Crystal  Space group  System  Theory  Remark  Result  measured
K4NiPdSe4  C2/m  -  PBEsol  -  average volume per atom 26 Å³ per atom  -
CrHgTe4  #10  -  HSE06  -  magnetic moment per atom 0.0 μB/atom  -
WCo2  #12  -  r²SCAN  -  a 8.092 angstrom; b-axis lattice constant 3.586 angstrom; length of lattice vector c 5.144 angstrom; ρ 14.06 g/cm³; average nearest-neighbour interatomic distance 2.491 angstrom; angle between the a and c axes of the conventional cell 107.3 deg  -
CdSn2O3  #99  -  rev-vdW-DF2  -  ΔEf -1.2 eV/atom  -
Fe7Pb7F34  #12  -  r²SCAN  not the ground state  magnetic moment per atom 0.7 μB/atom  -
Sn2In2Te5  #156  36% unlike-species pairs, P3m1 ordering  HSE06  doubtful: it includes the strain energy of another functional's geometry  energy relative to the P-3m1 ordering with 29% unlike pairs 0.532 meV per atom  -
Rh3VAs4  #6  -  MACE-MPA-0 (machine-learned potential)  -  frequency of the lowest Γ-point optical mode (negative values denote imaginary frequencies) 81.78 cm^-1  -
BeMgGe2As4  #121  -  PET-MAD-S 1.6 (machine-learned potential)  -  C44 46.72 GPa; νH 0.267; polycrystalline P-wave velocity 4.939 km/s; S-wave velocity of the polycrystalline material 2.786 km/s; ΘD (elastic) 327.9 K  -
Ga3AlSbAs3  P3m1  -  PET-OMat-S (machine-learned potential)  -  ΔEf -0.3 eV/atom  -
FeAu2In  Pmmm  +3% uniaxial strain along [100], other dimensions held  PBEsol  -  near-Fermi-level density of states (DOS, window half-width ≈ 0.4 eV) 0.750 states/eV per atom; largest single-site spin moment (m_max) 2.732 μB; strain energy per atom 8.042 meV per atom; uniaxial stress (tension positive) 4.957 GPa  -
Ti2AuAg  Pmm2  -  r²SCAN  -  magnetic moment per atom 0.6 μB/atom  -
MgCd3Se3Te  #25  -  r²SCAN  -  largest Cd–ligand distance in the first coordination shell 2.993 angstrom  -
AsFI2  #8  -  rev-vdW-DF2  -  calculated Eg 1.9 eV  -
Cd2Be3O5  #119  -  HSE06  -  conduction-band effective mass 0.37 m₀  -
BaV3O8  #12  under biaxial strain of +2% in the (001) plane  PBEsol  -  average volume per atom 15 Å³ per atom  -
La3SO3  R-3  -  rMS-RPBEl  -  calculated lowest direct bandgap 0.649 eV  -
γ′-Ni3Al  Pm-3m  +0.8% uniaxial strain along [111]  EAM (force field)  -  strain energy per atom 0.693 meV per atom; uniaxial stress (tension positive) 2.513 GPa  -
Mo3TaS7Te  #6  -  optPBE-vdW  -  ΔEf -0.9 eV/atom  -
Mn2Ge  P63/mmc  +2.25% biaxial strain in the (0001) plane, other dimensions held  CHGNet 0.3.0 (machine-learned potential)  -  strain energy per atom 10.84 meV per atom; average in-plane stress (σxx + σyy)/2 (tensile > 0) 5.870 GPa  -
KTaO3  #65  -  r²SCAN  -  conduction-band effective mass 0.49 m₀  KTaO3 (perovskite, Pm-3m): electron mass = 0.8 m_e (density-of-states, Seebeck coefficient)
SrVO2H  #123  -  PBEsol  -  near-Fermi-level density of states (DOS, window half-width ≈ 0.4 eV) 0.435 states/eV per atom; largest single-site spin moment (m_max) 0.855 μB  ordered moment = 1.56 μB (for V)
K2AlGaSe4  #5  100% unlike-species pairs, C2 ordering  HSE06  -  average volume per atom 31 Å³ per atom  -
SnPb3  #59  -  PBEsol  -  near-Fermi-level density of states (DOS, window half-width ≈ 0.2 eV) 0.239 states/eV per atom  -
Mg3Pt3Zn2  Immm  +1.5% biaxial strain in the (001) plane  PBEsol  -  near-Fermi-level density of states (DOS, window half-width ≈ 0.2 eV) 0.261 states/eV per atom; strain energy per atom 2.999 meV per atom; average in-plane stress (σxx + σyy)/2 (tensile > 0) 2.178 GPa  -
rhombohedral LaCuO3  -  -1% axial strain in the [11-20] direction  r²SCAN  -  R(589 nm) 44.21 %; 589 nm refractive index 1.208; optical extinction coefficient at a wavelength of 589 nm 1.946; 193 nm refractive index 1.982; optical extinction coefficient at a wavelength of 193 nm 1.059  -
Ga4Se3S  #186  P = 3 GPa  rev-vdW-DF2  -  directionally averaged hole effective mass (harmonic mean) 0.212 m₀  -
Pb2ZrO6  P-3m1  -  MACE-MPA-0 (machine-learned potential)  -  average volume per atom 13 Å³ per atom  -
NpH2  Fm-3m  +2.4% biaxial strain in the (001) plane  r²SCAN+SOC  not the ground state  calculated Eg 0.0 eV  -
Pt3O8  #148  -  PBEsol  -  near-Fermi-level density of states (DOS, window half-width ≈ 0.4 eV) 0.638 states/eV per atom  -
CsKLaBiS4  #10  -  PET-OMat-S+D3(BJ) (machine-learned potential)  -  Hill-averaged shear modulus GH 21.43 GPa; Hill-averaged Young's modulus 54.56 GPa; νH 0.273; polycrystalline P-wave velocity 3.887 km/s; S-wave velocity of the polycrystalline material 2.171 km/s; ΘD (elastic) 232.6 K  -
SrCuOF  #129  -  SevenNet-0 (machine-learned potential)  -  average volume per atom 14 Å³ per atom  -
Ru3Ge  #221  -  PBEsol  -  frequency of the lowest Γ-point optical mode (negative values denote imaginary frequencies) -89.03 cm^-1  -